DFT results

| Formula | Space group | Case | experiment | Method | Remark | Result |
|---|---|---|---|---|---|---|
| beta-cristobalite-type GeO₂ | I4̄2d, no. 122 | (110) facet, film thickness 9.0 Å | bulk GeO2 (rutile, P42/mnm): band gap = 4.6 eV (single crystal, spectroscopic ellipsometry) | PBEsol | - | calculated smallest direct gap 2.154 eV |
| vacancy-ordered double perovskite Cl₆Cs₂Zr | - | (111) facet, film thickness 12.0 Å | Cl6Cs2Zr (Fm-3m): optical gap = 4.77 eV (nanostructure, UV-visible absorption onset) | HSEsol | - | calculated smallest direct gap 5.107 eV |
| trigonal AlO₃Sn | P3̄1m, no. 162 | - | - | vdW-DF3-opt2 | - | calculated smallest direct gap 2.020 eV |
| SnBr2 | P63/m | - | SnBr2 (Pnma): band gap = 3.4 eV (powder, 300 K, diffuse reflectance) | HSE12s | - | calculated smallest direct gap 3.266 eV |
| CdGeN₂ | - | slab cut parallel to the (010) plane, film thickness ~14 Å, plane indexed on the ordered lattice, Mg replacing the outermost Cd atoms | - | HISS | - | calculated smallest direct gap 3.058 eV |
| orthorhombic HIOSr | Pnma, no. 62 | (010) facet, film thickness 6.3 Å | - | HSE06 | - | calculated smallest direct gap 4.195 eV |
| Bi3SbSe6 | P21/m | (010) surface, 6.1 Å film | - | HSE12s | doubtful: the cells may differ in a second way, such as a distortion that only some of them made, so their differences needn't come from the stated change | calculated smallest direct gap 1.558 eV |
| Ga4N3P | R3m | (11-20) surface, 5.0 Å film | - | HSE06 | - | calculated smallest direct gap 1.980 eV |
| monoclinic GaS₂SbTe | Cc, no. 9 | (010) facet, film thickness 13.9 Å | - | HSE06 | - | calculated smallest direct gap 1.676 eV |
| SrCaCu2P2 | P-3m1 | (11-20) surface, 6.0 Å film | - | HISS | - | calculated smallest direct gap 1.378 eV |
| rhombohedral La₂O₆PtZn | R3̄, no. 148 | (112̄0) facet, film thickness 8.5 Å | - | HSE06 | - | calculated smallest direct gap 2.219 eV |
| LiI | Fm-3m | (110) surface, 8.4 Å film | bulk LiI (rock salt, Fm-3m): band gap = 6.1 eV (mostly low-temperature values) | GW (G0W0 from r2SCAN) | - | calculated smallest direct gap 6.527 eV |
| TlHF2 | - | (100) film, about 9 Å thick (on the ordered crystal's own axes), with Br for the outermost F | - | MVS | - | calculated smallest direct gap 2.863 eV |
| CdAl4Sb4S | R3m | (11-20) surface, 8.7 Å film | - | HSE06 | - | calculated smallest direct gap 1.884 eV |
| hexagonal CaO | P6₃/mmc, no. 194 | (101̄0) facet, film thickness 10.3 Å | bulk CaO (NaCl type, Fm-3m): smallest direct gap = 6.88 eV (single crystal, 2 K, direct gap at X point) | PBEsol | - | calculated smallest direct gap 2.629 eV |
| tetragonal Br₂Cl₂Cs₂Pb | I4/mmm, no. 139 | - | - | LDA | - | calculated smallest direct gap 2.442 eV |
| BaO | P63/mmc | (10-10) surface, 11.7 Å film | bulk BaO (NaCl type, Fm-3m): smallest direct gap = 3.98 eV (single crystal, 2 K, direct gap at X point) | PBEsol | - | calculated smallest direct gap 1.852 eV |
| orthorhombic IrSSb | Pca2₁, no. 29 | (010) facet, film thickness 6.0 Å | - | HSE06 | - | calculated smallest direct gap 0.843 eV |
| tetragonal BaCl₄Pb | P4/mmm, no. 123 | - | - | HSE06 | - | calculated smallest direct gap 4.772 eV |
| orthorhombic CsIO₃ | Pmn2₁, no. 31 | (100) facet, film thickness 13.1 Å | bulk CsIO3 (R3m): band gap = 4.2 eV (powder) | HSE06 | - | calculated smallest direct gap 4.784 eV |
| half-Heusler ZrIrAs | F-43m | (110) surface, 4.3 Å film | - | HSE06 | - | calculated smallest direct gap 0.570 eV |
| trigonal AlAs₂In₃Sb₂ | P3m1, no. 156 | (112̄0) facet, film thickness 8.8 Å | - | PBEsol | - | calculated smallest direct gap 1.101 eV |
| Cu2ZrSTe2 | C2/m | - | - | HSEsol | - | calculated smallest direct gap 1.084 eV; hole mass (harmonic mean over directions) 0.337 m_e |
| rhombohedral ordered Hf₀.₇₅Zr₀.₂₅S₂ | R3̄m, no. 166 | nanosheet, 1L nanosheet | - | N12-SX | - | calculated smallest direct gap 2.148 eV |